compound  symmetry  case  functional  remark  volume per atom [Å³/atom]  observed
In2GaAlO6  P-6m2  -  DFT-PBEsol  -  11.3  -
2H-GaAgO2  #194  -  DFT-PBE  -  12.5  GaAgO2 (Pna21): volume 13.59 Å³/atom (293 K, diffraction)
LiAuF6  R-3  +0.8% biaxial strain in the (0001) plane  DFT-r2SCAN  -  12.3  -
SiO2  #15  -4.5% uniaxial strain along [010]  non-SCC DFTB (tight binding)  -  13.0  unstrained SiO2 (C2/c): volume 17.22 Å³/atom (diffraction)
Fe2ZnHgSb4  #164  -  DFT-PBEsol  -  20.2  -
c-BN  -  -  rev-vdW-DF2  -  5.9  volume 5.91 Å³/atom (diffraction)
Al2AsSb  #160  -  DFT-PBE  -  26.7  -
rock-salt AgBr  Fm-3m  -  r²SCAN+D3(BJ)  -  23.8  volume 24.07 Å³/atom (diffraction)
Ti4TaC5  I4/mmm  -  DFT-PBEsol  -  10.1  -
InGaPSb  #25  -2.4% biaxial strain in the (100) plane  SevenNet-0 (machine-learned potential)  -  27.5  -
Cu2O  Pn-3m  +2% uniaxial strain along [110]  DFT-PBE  -  13.3  unstrained Cu2O (Pn-3m): volume 12.97 Å³/atom (diffraction)
NaTaS3  #160  at 2 GPa  DFT-r2SCAN  -  22.2  -
gray selenium (Se)  -  +1.6% biaxial strain in the (0001) plane  PBE+D3(BJ)  -  25.0  unstrained Se (P3121): volume 26.10 Å³/atom (diffraction)
SnGeSi2O8  Cmm2  -3% uniaxial strain along [100]  SevenNet-l3i5+D3(BJ) (machine-learned potential)  -  9.1  -
HfReS2Te2  #156  -  rev-vdW-DF2  -  23.7  -
Ti2CN  #156  +2.4% uniaxial strain along [0001]  PET-OMat-S (machine-learned potential)  -  10.0  -
Ag3BiO3  #161  -  PBE+D3  -  16.9  Ag3BiO3 (I41): volume 15.83 Å³/atom (diffraction)
La2RuAlO6  #123  at 3 GPa  DFT-PBEsol  -  11.3  -
SnGeSe4  #82  -0.75% biaxial strain in the (001) plane  PET-OMat-S+D3(BJ) (machine-learned potential)  doubtful: it relaxed to a cell whose proportions differ from the given one's by over 8%  27.7  -
CoPd  #156  -2.4% uniaxial strain along [0001]  PET-OMat-S (machine-learned potential)  -  13.2  -
rhombohedral GeTe  -  +2% biaxial strain in the (0001) plane  DFT (LDA)  -  26.2  unstrained GeTe (Fm-3m): volume 27.27 Å³/atom (diffraction)
Si2GeO6  #21  -  CHGNet 0.3.0 (machine-learned potential)  -  14.9  -
BaY2MnO5  Immm  -1.6% uniaxial strain along [100]  DFT-PBEsol  -  13.6  -
WTe2  #160  -  r²SCAN+rVV10  -  25.9  -